Within rSCAN, VWC2 [P-6m2] is found to have a density of states within about 0.2 eV of the Fermi level of 0.508 states/eV per atom and a mean Fermi velocity of 4.779 10⁵ m/s.
Within r2SCAN0, lanthanum tantalate (LaTaO4) [Cmmm] is found to have a computed smallest direct gap of 5.270 eV.
CoPtSi4 [P4/mmm] was studied in PBE, where its density equals 7.009 g/cm³, its mean distance to the nearest neighbour equals 2.364 Å, its lattice constant a equals 3.860 Å, its lattice constant c equals 5.825 Å and its mean distance from the Pt site to its 8 nearest neighbours equals 2.504 Å.
Experiment gives BaS (NaCl type, Fm-3m) a formation enthalpy of -443.5 kJ/mol (298 K). barium sulfide (BaS) [P63/mmc] (wurtzite starting geometry) was studied in PBEsol, where its formation energy equals -2.01 eV per atom.
Measurements on unstrained SiO2 (P41212) find an electronic permittivity of 2.2 (along c). Measurements on unstrained SiO2 (cristobalite, P41212) find a refractive index of 1.48 (average index). Measurements on unstrained SiO2 (α-cristobalite, P41212) find a size of the birefringence of 0.003 (single crystal, average value for the natural mineral). Within PBEsol, alpha-cristobalite silica (under biaxial strain of +3.6% in the (001) plane, other dimensions fixed) is found to have a lowest optical phonon at the zone centre (negative if imaginary) of 28.32 cm⁻¹, a mean electronic relative permittivity of 2.170, a long-wavelength refractive index (mean over directions) of 1.473 and a birefringence (extraordinary less ordinary index) of -0.014.
indium monotelluride (InTe) [P63/mmc] (with the lattice vectors of InSe) was studied in PET-MAD-S 1.6+D3(BJ) (machine-learned potential), where its lowest optical phonon at the zone centre (negative if imaginary) equals 20.92 cm⁻¹.
MgZnSn2O6 [R3] ((0001) biaxial strain, ε = +2.4%) was studied in SevenNet-0 (machine-learned potential), where its energy relative to the unstrained cell equals 12.36 meV/atom and its mean in-plane stress, positive in tension equals 6.873 GPa.
Sr2TiNbO6 [P4/mmm] ((001) biaxial strain, ε = -1.5%) was studied in PBEsol (remark: without LO-TO splitting), where its highest zone-center phonon equals 808 cm⁻¹.
Within PET-OMat-S (machine-learned potential), BaCo2CO [Fmmm] is found to have a volume of 17.5 Å³ per atom.
Within LAK, NbMo [Pm-3m] is found to have a computed band gap of 0.00 eV.
In experiments on ScN (Fm-3m), the volume is 10.94 Å³/atom (diffraction). Within PBEsol, B1 scandium nitride is found to have a volume of 11.2 Å³ per atom.
Within HSE06@PBE, cubic rubidium cadmium fluoride [Pm-3m] (strained +0.75% in shear between [001] and [110]) is found to have a computed smallest direct gap of 6.920 eV.
As measured, In6Se7 (P21/m) has a band gap of 0.77 eV (20 K, microtransmittance). In6Se7 [P21/m] was studied in r2SCAN (remark: doubtful: the gap is so narrow that the bands may be crossed or inverted), where its computed band gap equals 0.12 eV.
Within PBEsol, CaCrCl5 [C2/c] (AFM, alternating (001) planes) is found to have a density of 2.678 g/cm³ and a mean distance to the nearest neighbour of 2.366 Å.
Within PBEsol, MnCoS [F-43m] (pressurized to 1.5 GPa) is found to have a volume of 12.6 Å³ per atom.
Ba2LaSbO6 [R-3] ((0001) biaxial strain, ε = +2%) was studied in PBE (remark: without LO-TO splitting), where its highest zone-center phonon equals 647 cm⁻¹.
Within PBE, Au6CdZrSe6 [R3] (pressurized to 4 GPa) is found to have a volume of 22.5 Å³ per atom.
Within revPBE, a nanosheet of bismuth chloride (BiCl3) (-0.8% in-plane uniaxial strain perpendicular to the shortest lattice vector) is found to have an electron effective mass of 0.83 electron masses.
Within SevenNet-0 (machine-learned potential), Pt2Ge [P63/mmc] (pressurized to 15 GPa) is found to have a volume of 14.7 Å³ per atom.
A sheet of FeCoSeTe was studied in LDA (remark: doubtful), where its density of states within about 0.2 eV of the Fermi level equals 0.516 states/eV per atom.
A sheet of BiSb5Se3Te6 (-0.75% uniaxial strain along a shortest lattice vector) was studied in PBEsol, where its electron effective mass equals 0.09 electron masses.
Within rSCAN, PbRuP2 [R3m] (pressurized to 4 GPa) is found to have a computed band gap of 0.00 eV.
Within PET-MAD-S 1.6+D3(BJ) (machine-learned potential), Se [P3121] (+2% biaxial strain in the (0001) plane, other dimensions held) (remark: doubtful: it relaxed to a cell whose proportions differ from the given one's by over 8%) is found to have an energy relative to the unstrained cell of 1.196 meV/atom and a mean in-plane stress, positive in tension of 0.318 GPa.
ordered Sn0.125Si0.875 [P-43m] was studied in PBE, where its Poisson's ratio (Hill average) equals 0.223, its Vickers hardness (empirical estimate) equals 8.065 GPa, its longitudinal speed of sound in a polycrystal equals 7.112 km/s, its transverse speed of sound in a polycrystal equals 4.248 km/s and its elastic Debye temperature equals 498.7 K.
ordered K0.5Na0.5Cl [P-3m1] ((0001) biaxial strain, ε = -0.75%) was studied in rev-vdW-DF2, where its electron effective mass equals 0.42 electron masses.
Within PBE, ordered W0.5Mo0.5Co3 [P-6m2] (+1.5% [11-20] uniaxial strain) is found to have a volume of 11.6 Å³ per atom.
Within PET-OMAD-S+D3(BJ) (machine-learned potential), ScInN2 [R-3m] is found to have a lowest optical phonon at the zone centre (negative if imaginary) of 107.7 cm⁻¹.
Within PBEsol, AgCu2Co [P-6m2] is found to have a magnetic moment of 0.42 μB per atom.
Within r2SCAN+D3(BJ), LiBiSCl2 [Cmcm] is found to have a volume of 21.6 Å³ per atom.
TiZrC2 [P4/mmm] was studied in r2SCAN, where its volume equals 11.7 Å³ per atom.
Measurements on unstrained BaTiO3 (Pm-3m) find a volume of 12.86 Å³/atom (diffraction). cubic perovskite barium titanate ((001) biaxial strain, ε = +0.8%) was studied in PBE, where its volume equals 13.1 Å³ per atom.
NbTeF2 [P4/mmm] ((001) biaxial strain, ε = +3.6%) was studied in LDA, where its density of states within about 0.2 eV of the Fermi level equals 0.591 states/eV per atom, its mean Fermi velocity equals 4.483 10⁵ m/s, its energy relative to the unstrained cell equals 38.67 meV/atom and its mean in-plane stress, positive in tension equals 7.593 GPa.